Computed values

| Compound | Space group | System | lab value | Theory | Remark | E_f [eV per atom] |
|---|---|---|---|---|---|---|
| rhombohedral CaTlSeBr | R3m, #160 | - | - | LDA | doubtful: it includes the strain energy of another functional's geometry | -1.6 |
| triclinic Li2AgAuP4 | P1, #1 | superlattice period 1 + 1 | - | MACE-MPA-0 (machine-learned potential) | - | -0.3 |
| tetragonal AuZn3 | I4/mmm, #139 | - | AuZn3 (Pm-3n): formation enthalpy -93.8 kJ/mol, or -0.243 eV/atom (298 K) | PET-OMat-S (machine-learned potential) | - | -0.1 |
| tetragonal MgPbBi2 | P4/mmm, #123 | - | - | MS-B86bl | doubtful: it includes the strain energy of another functional's geometry | 0.0 |
| tetragonal Hf2Ge | I4/mcm, #140 | - | - | LDA | - | -0.7 |
| tetragonal ordered Fe2TiSi0.5Ge0.5 | P4/mmm, #123 | superlattice period 3 + 3 | - | PET-OMat-S+D3(BJ) (machine-learned potential) | - | -0.7 |
| tetragonal Co2HfSi2 | I4/mmm, #139 | - | - | MACE-MPA-0 (machine-learned potential) | - | -0.8 |
| Na2SrCaSb2 | P-4m2 | 1 + 1 superlattice | - | GGA-PBEsol | - | -0.8 |
| trigonal ZrNbC | P3m1, #156 | superlattice period 1 + 1 | - | LDA | doubtful: it includes the strain energy of another functional's geometry | -0.6 |
| TiSeHBr | R3m | - | - | rev-vdW-DF2 | - | -1.0 |
| tetragonal IrCo4 | I4/m, #87 | - | - | MS-B86bl | doubtful: it includes the strain energy of another functional's geometry | 0.0 |
| tetragonal SmCoSi | P4/nmm, #129 | - | - | GGA-PBEsol | - | -0.7 |
| AgAuIn4 | P-3m1 | 2 + 2 superlattice | - | PET-OMAD-S (machine-learned potential) | - | 0.0 |
| hexagonal Ni3Pd3Cd2 | P-6m2, #187 | superlattice period 1 + 1 | - | rev-vdW-DF2 | doubtful: it includes the strain energy of another functional's geometry | 0.0 |
| monoclinic Cu6TiIn | P21/m, #11 | superlattice period 2 + 2 | - | PET-OMAD-S (machine-learned potential) | - | -0.1 |
| gamma-titanium aluminide | - | - | formation enthalpy -72.7 kJ/mol | r²SCAN+SOC | - | -0.5 |
| monoclinic Y4O | C2/c, #15 | - | - | vdW-DF-cx | doubtful: it includes the strain energy of another functional's geometry | -1.2 |
| tetragonal Cs4Cd4P2BiSb | P4mm, #99 | superlattice period 2 + 2 | - | PET-OMat-S (machine-learned potential) | - | -0.3 |
| tetragonal CoPdNi6Ge4 | P4mm, #99 | superlattice period 1 + 1 | - | GGA-PBEsol | - | -0.3 |
| tetragonal titanium orthosilicate (TiSiO4) | I41md, #109 | - | - | r²SCAN | - | -3.1 |
| orthorhombic ordered Mg0.25Cd0.25Hg0.5Se | Pmm2, #25 | - | - | HSE | - | -0.7 |
| hexagonal MgAu2Al | P63/mmc, #194 | - | - | GGA-PBEsol | - | -0.5 |
| trigonal YBiO3 | P3m1, #156 | superlattice period 1 + 1 | - | r²SCAN | - | -2.5 |
| SrH2S2 | - | two-dimensional structure | - | r²SCAN+D3(BJ) | - | -1.1 |